First-principles data

Within PW91, monoclinic GePt4Si3 [Pm] is found to have a density of states within about 0.2 eV of the Fermi level of 0.230 states/eV per atom.

cubic stannous telluride [Fm-3m] (keeping the GeTe lattice) was studied in DFT-PBEsol, where its bulk modulus equals 101 GPa. Measurements on unstrained SnTe (cubic, Fm-3m) find a bulk modulus of 43.5 GPa (300 K).

Within DFT (r2SCAN), rhombohedral CuNbO3 [R-3] (remark: doubtful) is found to have a hole mass (harmonic mean over directions) of 4.706 m_e.

Within RPBE, tetragonal O6Pb2SnZr [P4mm] (remark: doubtful) is found to have a hole mass (harmonic mean over directions) of 0.789 m_e.

rhombohedral calcium nitride chloride [R-3m] (-3% strain along the [0001] axis, no transverse cell relaxation) was studied in HSE06@PBE, where its computed smallest direct gap equals 3.585 eV.

Within PET-MAD-S 1.6+D3(BJ) (machine-learned potential), orthorhombic bismuth sesquioxide [Fdd2] is found to have a volume of 16.6 Å³/atom. When Bi2O3 (P-421c) is measured, the volume is 16.91 Å³/atom (diffraction).

tetragonal O9Pb3Ti2Zr [P4/mmm] was studied in hybrid DFT (HSE06) (remark: doubtful: the k-points may have missed a band edge, or a crossing of bands), where its computed smallest direct gap equals 3.021 eV.

Within DFT-PBEsol, K2ZrWO6 [P4/mmm] is found to have an energy of formation of -2.51 eV/atom.

Within DFT-PBE, Cs3SbAsCl9 [P3m1] is found to have a mean electron mass of 0.72 m_e.

monoclinic sodium nickel dioxide [P21/c] (+3% biaxial strain parallel to (001), zero out-of-plane strain) was studied in DFT-PBEsol, where its net moment equals 0.25 μB/atom.

tetragonal lanthanum copper oxysulfide [P4/nmm] (+1.5% [110] uniaxial strain) was studied in DFT-PBEsol, where its lattice constant a equals 3.958 Å, its lattice constant c equals 8.331 Å, its density equals 6.377 g/cm³, its mean distance to the nearest neighbour equals 2.363 Å, its shortest distance from S to its first shell of neighbours equals 2.384 Å and its longest distance from S to its first shell of neighbours equals 2.384 Å. Measurements on unstrained LaCuOS (ZrCuSiAs type, P4/nmm) find a = 3.993, c = 8.553 Å. Measurements on unstrained LaCuOS (P4/nmm) find a density of 6.14 g/cm³ (measured density).

monoclinic GeN4Si2 [Cc] was studied in PET-OMAD-S (machine-learned potential), where its volume equals 10.2 Å³/atom.

Within DFT-PBEsol, Ag2PbAsI [P3m1] (+0.75% biaxial strain in the (0001) plane) (remark: without LO-TO splitting) is found to have a top optical phonon of 193 cm-1.

Within MS2, monoclinic SSeTe6Ti2W2 [Pm] ((001) biaxial strain, ε = +1.5%) is found to have a density of states within about 0.4 eV of the Fermi level of 0.337 states/eV per atom.

trigonal AlInN2 [P3m1] ((0001) biaxial strain, ε = +0.5%) was studied in RPBE+D3, where its computed smallest direct gap equals 1.108 eV. Measurements on Al0.5In0.5N (alloy, wurtzite, P63mc) find an optical gap of 2.56 eV (film, sputtered on sapphire, degenerate n-type 10^20-10^21 cm-3, Burstein-Moss shifted).

Within HSE06@PBE, rhombohedral CdPbSeTe [R3m] (keeping the PbHgSeTe lattice) is found to have a computed band gap of 1.34 eV.

BeTe [F-43m] was studied in DFT-PBE, where its volume equals 22.8 Å³/atom.

Within DFT-PBE, monoclinic Cd6STe6Zn [Cm] (remark: doubtful: it includes the strain energy of another functional's geometry) is found to have an energy of formation of -0.47 eV/atom.

purple plague (AuAl2) [Fm-3m] was studied in DFT (LDA), where its elastic constant C44 equals 55.02 GPa, its Poisson's ratio (Hill average) equals 0.339, its longitudinal speed of sound in a polycrystal equals 4.841 km/s, its transverse speed of sound in a polycrystal equals 2.392 km/s and its elastic Debye temperature equals 306.6 K. Experimentally, AuAl2 (Fm-3m) has a Debye temperature of 297 K (CaF2 type, calorimetric, from 1.4-4.2 K heat capacity, low-temperature calorimetry).

Within DFT-PBEsol, WS3 [Pm-3m] (-2.4% biaxial strain in the (111) plane) is found to have a volume of 24.6 Å³/atom.

trigonal Al2AsSb [P3m1] was studied in DFT-PBE, where its volume equals 26.8 Å³/atom.

Fe2CoPt [Amm2] (+3% uniaxial strain along [001]) was studied in AM05, where its net moment equals 1.91 μB/atom.

Within DFT-PBEsol, hexagonal C4SiTi6V [P-6m2] ((10-10) biaxial strain, ε = +1%) is found to have a net moment of 0.05 μB/atom.

V3O4 [Fd-3m] was studied in MS2, where its density of states within about 0.4 eV of the Fermi level equals 0.499 states/eV per atom, its spin polarisation near the Fermi level equals 99.72 % and its largest spin moment on one atom equals 2.217 μB.